At the PET-OMat-S (machine-learned potential) level, Rh4Cu6NiRu (P-1) shows a volume of 12.8 Å³/atom.
According to r²SCAN, Ni<sub>4</sub>ZnO<sub>8</sub> (R-3m) has a volume of 10.5 Å³/atom.
According to SevenNet-0 (machine-learned potential), TiSi2-type TiGe<sub>2</sub> has a volume of 16.2 Å³/atom. Experiment gives it a volume of 15.97 Å³/atom (diffraction).
According to GGA-PBEsol, Sb<sub>2</sub>MoO<sub>6</sub> (Aea2) (remark: doubtful) has a volume of 13.8 Å³/atom. In the lab, Sb2MoO6 (P-1) shows a volume of 14.04 Å³/atom (diffraction).
At the PET-MAD-S 1.6 (machine-learned potential) level, SnS (P21/m) shows a volume of 25.1 Å³/atom. In experiments on SnS (Pnma), the volume is 24.19 Å³/atom (diffraction).
According to SevenNet-l3i5 (machine-learned potential), YSc4GaN6 (P2/m) (+3% uniaxial strain along [100]) has a volume of 12.0 Å³/atom.
According to PET-OMat-S (machine-learned potential), Ta<sub>2</sub>RuN<sub>3</sub> (P-6) has a volume of 11.5 Å³/atom.
According to r²SCAN, La<sub>3</sub>Ru<sub>2</sub>Al<sub>3</sub> (C2/m) has a volume of 23.9 Å³/atom.
According to HSE12s, CaPdGa (P2<sub>1</sub>/c) has a volume of 21.2 Å³/atom.
According to r²SCAN, inverse Heusler Mn<sub>2</sub>CoGe (-1.5% isotropic strain within the (001) plane) (remark: doubtful: the run may have ended in a false, metastable or unconverged electronic or spin state) has a volume of 13.1 Å³/atom.
At the DFT-LDA level, Ag3CuBr8 (R-3m) (at 4 GPa) shows a volume of 22.0 Å³/atom.
At the GGA-PBEsol level, Co<sub>7</sub>Sn (Fm-3m) (under uniaxial strain of +2.4% in the [110] direction) shows a volume of 11.5 Å³/atom.